Simulation summary

We ran HSEsol on the tetragonal CaZnGa₃ (100) surface (I4mm) (film 6.2 angstroms in thickness) and found that its N(E) within ~0.2 eV of E_F is 0.339 states/eV per atom.
When Vac_Sb× (5-fold site) in orthorhombic Sr₂Rh₄BiSb₃ (C222) (30-atom supercell, referenced to the pure elements) is calculated with DFT (LDA) (remark: doubtful: it includes the strain energy of another functional's geometry), the ΔE_f is 4.0 eV.
When orthorhombic Pd₅Ag₃ (Amm2) is calculated with DFT-r2SCAN, the theoretical density is 11.31 g/cm³, the mean nearest-neighbour distance is 2.768 Å, the length of lattice vector a is 2.799 Å, the lattice parameter b is 15.98 Å, the unit-cell parameter c is 5.618 Å and the Pd–neighbour distance averaged over the 12 closest atoms is 2.806 Å.
We ran DFT-PBEsol on Mo_Ta in trigonal TiSi₃TaC₅ (P3m1) (1 of 4 replaced) and found that its substitutional energy is 0.7 eV.
When As_Zr× in rhombohedral ordered Zr₀.₅Ti₀.₅As (R3m) (28-atom host supercell) is calculated with DFT-HSE06, the N(E) within ~0.4 eV of E_F is 0.243 states/eV per atom.
We ran BEEF-vdW on Bi_Pt in L12 PtCu₃ (1 of 8 replaced) and found that its N(E) within ~0.4 eV of E_F is 0.308 states/eV per atom.
When Ti3Co2Cu (P4/mmm) is calculated with DFT-r2SCAN, the N(E) within ~0.2 eV of E_F is 0.727 states/eV per atom, the spin polarisation of the electronic states near the Fermi level is 30.28 % and the maximum local spin moment is 1.299 Bohr magnetons.
We ran DFT (LDA) on the (010) surface of AgBi2Se3Cl (P21/m) (6.1 Å film) (remark: doubtful: it includes the strain energy of another functional's geometry) and found that its E_surf is 0.6 J/m^2.
We ran PET-MAD-S 1.6 (machine-learned potential) on Vac_Bi× (site 1 of 2) in tetragonal Sr₈PtBi₅ (I-4) (28-atom supercell, referenced to the pure elements) and found that its ΔE_f is 1.3 eV.
When a two-dimensional (2D) nanosheet of orthorhombic HgSe (mercury selenide) (Pnma) (1 layer thick) is calculated with rVV10, the valence band maximum below the vacuum level is 5.3 eV. Experiment gives HgSe (F-43m) an ionisation energy of 5.8 eV (photoelectric threshold).
When As_Se (site 3 of 7) in triclinic Nb₂W₂Se₇Te (P1) (1 of 14 replaced) is calculated with vdW-DF-cx, the N(E) within ~0.4 eV of E_F is 0.533 states/eV per atom.
When Ca_Bi× in tetragonal Ca₄PtBiO (I4mm) (35-atom host supercell) is calculated with DFT-r2SCAN, the N(E) within ~0.4 eV of E_F is 0.399 states/eV per atom.
We ran PBE0@PBE on a two-dimensional (2D) nanosheet of CdI2-type hafnium disulfide (number of layers: 3) and found that its calculated band gap is 2.8 eV. When bulk HfS2 (1T octahedral layered, P-3m1) is measured, the band gap is 1.96 eV.
We ran DFT-HSE06 on the orthorhombic AuCu₂Zn (110) surface (Pmm2) (film 8.7 angstroms in thickness) (remark: doubtful: it includes the strain energy of another functional's geometry) and found that its E_surf is 1.0 J/m^2.
When triclinic Ag₈SiGe₃S₁₂ (P1) is calculated with DFT-PBEsol, the cell volume per atom is 21 Å^3/atom.
We ran DFT-PBEsol on a (010)-cut slab of La₆Ag₅Al (~8 Å thick ({110} of the parent cubic lattice)) and found that its N(E) within ~0.2 eV of E_F is 1.058 states/eV per atom.
We ran DFT-HSE06 on Tl substituting for Al (site 1 of 3) in Sr2MgAu3Al4 (C222) (1 in 12) and found that its substitutional energy is 0.9 eV.
We ran PBEsol+DMFT on Fe4Ru8MgInGa2 (I4/mmm) and found that its largest long-lived d-shell local moment in the paramagnetic state is 2.571 Bohr magnetons and its largest instantaneous d-shell magnetic moment is 2.806 Bohr magnetons.
We ran r²SCAN+SOC on Zn_Si in monoclinic Sc₄SiAsS₂ (P2/m) (1 of 4 replaced) and found that its substitutional energy is 1.5 eV.
We ran HSEsol on the (11-20) surface of Co4Pd (R-3m) (8.9 Å film) and found that its workfunction is 4.4 eV.
We ran HSE03 on Vac_Nb× (site 1 of 2) in monoclinic Nb₂Mo₄IrAl (Pm) (32-atom host supercell) and found that its N(E) within ~0.4 eV of E_F is 0.771 states/eV per atom.
We ran DFT-r2SCAN on Cd substituting for Bi (5-fold site) in HP-Bi2O3 (P31c) (6.25% Cd) (remark: doubtful: the cells may differ in a second way, such as a distortion that only some of them made, so their differences needn't come from the stated change) and found that its mean dopant–neighbour distance over the 5 closest atoms is 2.327 Å.
When the rhombohedral Ni₃AuBi₈ (0001) surface (R-3) (film 11.2 angstroms in thickness) is calculated with DFT-PBEsol (remark: doubtful: the cells may differ in a second way, such as a distortion that only some of them made, so their differences needn't come from the stated change), the N(E) within ~0.2 eV of E_F is 0.640 states/eV per atom.
We ran DFT-PBEsol on monoclinic SrMgZn₃O₅ (Cm) and found that its formation enthalpy is -1.9 eV/atom.